When Y3Rh2Ir [P4/mmm] is calculated with r²SCAN, the formation enthalpy is -0.9 eV atom⁻¹. When Ti4Ta3 [P2_1/m] is calculated with r²SCAN, the formation enthalpy is 0.1 eV atom⁻¹. We ran r²SCAN+rVV10 on Ca3PtBi2 [Pnma] and found that its formation enthalpy is -1.0 eV atom⁻¹. When ordered Y3PTe0.5S1.5 [C2/m] is calculated with r²SCAN, the formation enthalpy is -2.0 eV atom⁻¹. We ran r²SCAN on LuPt2B [P6_222] and found that its formation enthalpy is -1.1 eV atom⁻¹. When CsNaTlSb [R3m] is calculated with r²SCAN+rVV10, the formation enthalpy is -0.4 eV atom⁻¹. We ran r²SCAN on Ta4Nb3W [P4/mmm] and found that its formation enthalpy is 0.0 eV atom⁻¹. We ran r²SCAN on CaMgAu4Sn2 [R-3m] and found that its formation enthalpy is -0.5 eV atom⁻¹. We ran r²SCAN on CaIr3Ge2 [P6/mmm] and found that its formation enthalpy is -0.6 eV atom⁻¹. We ran r²SCAN+rVV10 on BaCuTe2Se4 [I-42m] and found that its formation enthalpy is -0.6 eV atom⁻¹. When Pd9Cu2Zn [P4/mmm] is calculated with r²SCAN, the formation enthalpy is -0.1 eV atom⁻¹. When PbWO4 (I41/a) is measured, the formation enthalpy is -1121 kJ/mol, or -1.937 eV/atom (298 K, Kubaschewski's thermochemical tables). We ran r²SCAN on raspite (PbWO4) [P2_1/c] and found that its formation enthalpy is -2.1 eV atom⁻¹. When Fe2RhPd5 [Pbam] is calculated with r²SCAN, the formation enthalpy is -0.1 eV atom⁻¹. We ran r²SCAN on Sc3Hf2Co2 [C2/m] and found that its formation enthalpy is -0.1 eV atom⁻¹. We ran r²SCAN on Ba8Ag2As [Cm] and found that its formation enthalpy is -0.3 eV atom⁻¹. We ran r²SCAN on Mg4Pd2PtAu [R-3m] and found that its formation enthalpy is -0.7 eV atom⁻¹. We ran r²SCAN on Na3Tm2ScSe6 [C2/m] and found that its formation enthalpy is -1.9 eV atom⁻¹. We ran r²SCAN on Y2Ag3SnS6 [C2/m] and found that its formation enthalpy is -1.1 eV atom⁻¹. When Zr8Rh [I4/mmm] is calculated with r²SCAN, the formation enthalpy is -0.1 eV atom⁻¹. When Fe2TaSi [Cmcm] is calculated with r²SCAN, the formation enthalpy is -0.3 eV atom⁻¹. When Fr2Np2O7 [C2/m] is calculated with r²SCAN+U, the formation enthalpy is -2.7 eV atom⁻¹. We ran r²SCAN+rVV10 on C12H8CuN4S2 [C2/c] and found that its formation enthalpy is 0.1 eV atom⁻¹. When C4H11N2O6P [P2_1] is calculated with r²SCAN+rVV10, the formation enthalpy is -0.8 eV atom⁻¹. We ran r²SCAN+rVV10 on Rb4YbI6 [R-3c] and found that its formation enthalpy is -1.7 eV atom⁻¹. When YMg2Zn2 [I4/mmm] is calculated with r²SCAN, the formation enthalpy is -0.2 eV atom⁻¹. When BiCdBr [Cm] is calculated with r²SCAN+rVV10, the formation enthalpy is -0.5 eV atom⁻¹. When WMo2Te2Se4 [P3m1] is calculated with r²SCAN+rVV10, the formation enthalpy is -0.5 eV atom⁻¹. When GaV2O4 [I41/amd] is calculated with r²SCAN+U, the formation enthalpy is -2.4 eV atom⁻¹. We ran r²SCAN on ScMg4Au5 [P4/mmm] and found that its formation enthalpy is -0.7 eV atom⁻¹. We ran r²SCAN+rVV10 on FrPt2Te3 [R-3m] and found that its formation enthalpy is -0.7 eV atom⁻¹. When Fe6NiP4 [P-6m2] is calculated with r²SCAN, the formation enthalpy is -0.3 eV atom⁻¹. We ran r²SCAN on Ca3UNp2N6 [C2/m] and found that its formation enthalpy is -1.5 eV atom⁻¹.